Within DFT-r2SCAN, KI (P6$_3$/mmc, #194) (NSP calculation) is found to have a calculated bandgap of 4.50 eV. Experiment gives KI (rocksalt, Fm-3m) a band gap of 6.2 eV.

PbFeBr$_4$ (C2/m, #12) was studied in r²SCAN+rVV10, where its calculated bandgap equals 1.12 eV.

Within DFT-HSE06, RbCdIn$_2$P$_3$ (P6$_3$/mmc, #194) is found to have a calculated bandgap of 0.59 eV.

Within DFT-PBE, K$_2$NaCuO$_2$ (P4$_2$/mnm, #136) is found to have a calculated bandgap of 1.23 eV.

Within DD-r²SCANH, Be(BF4)2 (Cc) is found to have a calculated bandgap of 15.89 eV.

Within DFT-HSE06, Rb$_2$Pd$_3$Te$_4$ (R$\bar{3}$m, #166) is found to have a calculated bandgap of 1.06 eV.

Na2AuAs (P41) was studied in DFT-HSE06, where its calculated bandgap equals 1.49 eV.

Cs$_2$TlSbI$_6$ (C2/m, #12) was studied in DFT-HSE06, where its calculated bandgap equals 1.56 eV.

SrZnAsF (P4/nmm, #129) was studied in DD-r²SCANH with spin-orbit coupling, where its calculated bandgap equals 1.74 eV.

K$_4$ZnP$_2$ (R$\bar{3}$m, #166) was studied in DFT-HSE06, where its calculated bandgap equals 1.63 eV.

K$_3$(CO$_3$)F (R$\bar{3}$c, #167) was studied in PBE0, where its calculated bandgap equals 6.45 eV.

Within r²SCANh, MgSnP$_2$ (P$\bar{4}$m2, #115) is found to have a calculated bandgap of 1.49 eV.

Within DFT-PBE, Mo4NiSiB2 (I4/mcm) is found to have a calculated bandgap of 0.00 eV.

Within DFT-r2SCAN, InOF (Pbcm, #57) is found to have a calculated bandgap of 1.80 eV.

Li$_2$Ba$_6$Cd$_2$S$_9$ (P$\bar{3}$m1, #164) was studied in DFT-HSE06, where its calculated bandgap equals 2.51 eV.

Within DFT-HSE06, TiSnO$_3$ (R$\bar{3}$, #148) is found to have a calculated bandgap of 2.51 eV. Measurements on it find a band gap of 1.82 eV (powder, diffuse reflectance).

Cs$_2$AcBr$_5$ (Cmcm, #63) was studied in DFT-HSE06, where its calculated bandgap equals 5.25 eV.

NbO$_2$F (Amm2, #38) was studied in r²SCAN+rVV10, where its calculated bandgap equals 2.16 eV. Measurements on NbO2F (alloy, Pm-3m) find a band gap of 3.1 eV (diffuse reflectance).

FeSbO$_3$ (Pcca, #54) was studied in DFT-r2SCAN, where its calculated bandgap equals 1.92 eV.

Within DFT-HSE06, ordered BaTe$_{0.5}$Se$_{1.5}$ (C2, #5) is found to have a calculated bandgap of 1.48 eV.

LiMg$_7$Si$_3$P (R3m, #160) was studied in DFT-r2SCAN, where its calculated bandgap equals 0.43 eV.

Within DFT-r2SCAN, Li2PdF5 (C2/c) is found to have a calculated bandgap of 1.47 eV.

Hf$_2$NbV$_6$ (I4$_1$/amd, #141) (NSP calculation) was studied in DFT-PBE, where its calculated bandgap equals 0.00 eV.

Within DFT-r2SCAN, Li$_6$CoCl$_8$ Suzuki phase is found to have a calculated bandgap of 1.79 eV.